Q: What does DFT (PBE) give for Hg2CdMgTe4 (space group Pmm2, #25) (+1.5% uniaxial strain along [001], other dimensions held) (remark: doubtful: the gap is so narrow that the bands may be crossed or inverted)?
A: The calculated smallest direct gap is 0.132 eV.

Task: estimate the PBE+D3(BJ) result for selenious anhydride (space group Pmc2_1, #26) (+2% biaxial strain in the (001) plane).
Answer: calculated smallest direct gap 3.494 eV

Q: What does DFT (PBE) give for Mg3SeTe2 (space group Imm2, #44) (+3% uniaxial strain along [100])?
A: The calculated smallest direct gap is 2.307 eV.

Task: estimate the HSE06@PBE result for GeFCl (space group P4/nmm, #129).
Answer: calculated smallest direct gap 4.005 eV

Q: What does PBE0@PBE give for germanium(II) fluoride (space group Pnma, #62) (-1.5% biaxial strain in the (010) plane)?
A: The calculated smallest direct gap is 6.360 eV.

Task: estimate the HSEsol result for Al2NP (space group P3m1) (at 15 GPa).
Answer: calculated smallest direct gap 0.201 eV

Task: estimate the hybrid DFT (HSE06) result for BAlAsN (space group P3m1, #156).
Answer: calculated smallest direct gap 1.215 eV

Q: What does MS2 give for TiLi4CO6 (space group C2, #5) (-1% biaxial strain in the (001) plane)?
A: The calculated smallest direct gap is 4.689 eV.

Q: What does PBE0@PBE give for Ba2ZrHfO6 (space group Fm-3m)?
A: The calculated smallest direct gap is 5.883 eV.

Q: What does optB88-vdW give for tungstenite (tungsten(IV) sulfide) (space group P6_3/mmc, #194)?
A: The calculated smallest direct gap is 1.734 eV.
Experimentally, WS2 (P63/mmc) has a smallest direct gap of 2.0 eV (300 K, A exciton transition energy, exciton binding not added).

Q: What does HSE06@PBE give for HfZrSnS6 (space group P3m1) (+2% biaxial strain in the (0001) plane)?
A: The calculated smallest direct gap is 2.531 eV.

Task: estimate the GW (G0W0@PBE) result for VTl3Se4 (space group I-43m, #217) (-4.5% biaxial strain in the (001) plane).
Answer: calculated smallest direct gap 1.994 eV

Q: What does HSE06@PBE give for Li2TaNbO6 (space group C2) (+1% uniaxial strain along [001], other dimensions held)?
A: The calculated smallest direct gap is 5.883 eV.

Q: What does r2SCAN+rVV10 give for laffittite (HgAgAsS3)?
A: The calculated smallest direct gap is 1.518 eV.
Measurements on it find a band gap of 1.9 eV (powder).

Task: estimate the hybrid DFT (HSE06) result for AlGa2ScN4 (space group P3m1, #156) (at 4 GPa).
Answer: calculated smallest direct gap 3.726 eV

Q: What does HSE06@PBE give for ordered Ge0.5Si0.5O2 (space group I-4, #82) (+2% uniaxial strain along [001])?
A: The calculated smallest direct gap is 6.732 eV.